* ordered Ta0.5Nb0.5P [Imm2]: PET-OMat-S (machine-learned potential) E_f -0.95 eV/atom
* ordered Hf0.5Zr0.5O2 [P2_1/c]: DFT (PBE) V/N 12.9 Å^3/atom
* Al2GePd9 [P-3m1]: DFT (PBEsol) E_f -0.55 eV/atom
* AlCo2O4 [Imma]: DFT (PBEsol) (remark: not the ground state) computed band gap 0.00 eV
* CuAu-type BiNa, at 1.5 GPa: DFT (PBE) DOS near E_F (about ±0.2 eV) 0.343 states/eV per atom, average band velocity magnitude at E_F 11.10 10⁵ m/s
* diamond-structure Pb [Fd-3m]: DFT (PBEsol) mass density 8.382 g/cm3, mean nearest-neighbor separation 2.987 angstrom, lattice constant a 6.899 angstrom, average of the 4 shortest interatomic distances from the Pb site 2.987 angstrom [observed: Pb (phase not stated): density 11.35 g/cm³ (293 K, compressed)]
* GeMoSi5W2 [Cm]: MACE-MPA-0 (machine-learned potential) V/N 13.8 Å^3/atom
* ClIn3O4 [P4/mmm]: DFT (PBEsol) V/N 15.4 Å^3/atom
* rocksalt strontium monoxide: PBE0@PBE computed minimum vertical band gap 5.860 eV [observed: smallest direct gap 5.79 eV (NaCl structure, 2 K, at X)]
* Al4Co6TaZr [Pmm2]: rev-vdW-DF2 net magnetic moment μ 0.22 μB per atom
* MoS2Se2V [P3m1], +3% biaxial strain in the (0001) plane: DFT-LDA highest spin moment of any atom 0.765 Bohr magnetons
* rhombohedral perovskite lanthanum aluminium oxide: r2SCAN meta-GGA V/N 10.9 Å^3/atom [observed: volume 11.05 Å³/atom (diffraction)]